Within TASK, Ga2ZnSnN4 (space group Pm, #6) is found to have an electron effective mass of 0.15 electron masses. ordered Rb0.5K0.5AgSe (space group P4mm, #99) was studied in r²SCAN+rVV10, where its formation energy equals -0.78 eV per atom. Within hybrid DFT (HSE06), ZrFe4Pd (space group F-43m, #216) is found to have a magnetic moment of 1.72 μB per atom. Within DFT-PBEsol, Ta2NbN3 (space group Cm, #8) (remark: without LO-TO splitting) is found to have a highest zone-center phonon of 591 cm⁻¹. Within DFT-PBEsol, Nd3SrN (space group Pm-3m, #221) is found to have a volume of 26.3 Å³ per atom. BaGe2F6 (space group Immm) was studied in PET-MAD-S 1.6 (machine-learned potential), where its lowest optical phonon at the zone centre (negative if imaginary) equals -129.2 cm⁻¹. Within HSEsol, LiNO2 (space group Amm2, #38) is found to have a volume of 12.2 Å³ per atom. Within DFT (r2SCAN), Ba2AuN (space group R-3m) is found to have a volume of 28.2 Å³ per atom. wurtzite cadmium telluride was studied in DFT (LDA), where its volume equals 33.6 Å³ per atom. Experimentally, CdTe (F-43m) has a volume of 34.01 Å³/atom (diffraction). Within DFT-PBEsol, Mg5AsP7 (space group Cm, #8) is found to have a hole mass (harmonic mean over directions) of 0.427 m_e, a shear modulus (Hill average) of 44.22 GPa, a Young's modulus (Hill average) of 108.6 GPa, a Poisson's ratio (Hill average) of 0.227 and a longitudinal speed of sound in a polycrystal of 6.600 km/s. Within SevenNet-l3i5 (machine-learned potential), vanadium digermanide (space group P6_222, #180) (on the lattice of TiGe2) is found to have a lowest optical phonon at the zone centre (negative if imaginary) of 78.59 cm⁻¹. YNi2Si2 (space group I4/mmm, #139) (-2% biaxial strain in the (110) plane) was studied in DFT-PBEsol (remark: without LO-TO splitting), where its highest zone-center phonon equals 427 cm⁻¹. Ti2CuAl8 (space group P4/mmm, #123) was studied in DFT-PBEsol, where its volume equals 15.5 Å³ per atom. Within DFT (r2SCAN), ordered ScP0.25As0.75 (space group Cmmm, #65) (remark: without LO-TO splitting) is found to have a highest zone-center phonon of 299 cm⁻¹. Within DFT (r2SCAN), CoNiCuSn2 (space group P3m1) (+1% biaxial strain in the (11-20) plane) is found to have a strain normal to the (11-20) plane of -0.850 %. Sb2S2Se (space group R-3m, #166) was studied in CHGNet 0.3.0+D3(BJ) (machine-learned potential) (remark: without LO-TO splitting), where its highest zone-center phonon equals 313 cm⁻¹. Y2AgAl7 (space group P-4m2, #115) was studied in DFT (r2SCAN), where its formation energy equals -0.33 eV per atom. BaIrGe (space group P4/nmm, #129) (-3% biaxial strain in the (001) plane) was studied in hybrid DFT (HSE06), where its volume equals 28.3 Å³ per atom. Within HSE06+D3(BJ), HfPbSe3Te (space group P3m1, #156) (+0.8% biaxial strain in the (0001) plane) is found to have a theoretical band gap of 0.00 eV. Within OFR2, LaAuPd2 (space group R3m, #160) is found to have a density of states within about 0.2 eV of the Fermi level of 0.529 states/eV per atom and a mean Fermi velocity of 4.494 10⁵ m/s. KNaLiP (space group R3m) was studied in MACE-MPA-0 (machine-learned potential), where its elastic constant C44 equals 7.56 GPa, its Poisson's ratio (Hill average) equals 0.253, its longitudinal speed of sound in a polycrystal equals 4.796 km/s, its transverse speed of sound in a polycrystal equals 2.757 km/s and its elastic Debye temperature equals 305.2 K. WPt3In2 (space group P4/mmm, #123) was studied in HSEsol, where its theoretical band gap equals 0.00 eV. Within DFT (LDA), aluminum chloride (space group R-3, #148) (at 1.5 GPa) (remark: without LO-TO splitting) is found to have a highest zone-center phonon of 463 cm⁻¹. Within DFT-PBEsol, RuNi2Al2Ge (space group I4/mmm, #139) is found to have a volume of 12.3 Å³ per atom. LaCo2Si (space group R-3m, #166) was studied in hybrid DFT (HSE06), where its formation energy equals -0.17 eV per atom. Within hybrid DFT (HSE06), AgGa2Ge (space group P4/mmm, #123) is found to have a lowest optical phonon at the zone centre (negative if imaginary) of 40.53 cm⁻¹. Within DFT (LDA), IrAgZn4Si2 (space group P-6m2, #187) is found to have a formation energy of -0.04 eV per atom. Within WC, InB2P2Sb (space group P3m1, #156) is found to have a theoretical band gap of 0.00 eV. Within HISS, InGa3AlSb5 (space group R3m) (+2% biaxial strain in the (0001) plane, other dimensions held) is found to have a theoretical band gap of 0.64 eV. Within DFT (r2SCAN), ordered Hg0.8Zn0.2Se0.4Te0.6 (space group R3m, #160) (-2% biaxial strain in the (11-20) plane) is found to have a lattice constant c of 53.91 Å, a density of 7.526 g/cm³, a mean distance to the nearest neighbour of 2.686 Å, a shortest distance from Hg to its first shell of neighbours of 2.638 Å, a longest distance from Hg to its first shell of neighbours of 2.791 Å and a strain normal to the (11-20) plane of 2.119 %. Within HSEsol, VZn3Ga3 (space group R-3m, #166) is found to have a theoretical band gap of 0.00 eV. ordered Sn0.5Si0.5O2 (space group C222_1, #20) was studied in PET-OMAD-S (machine-learned potential), where its bulk modulus equals 9 GPa.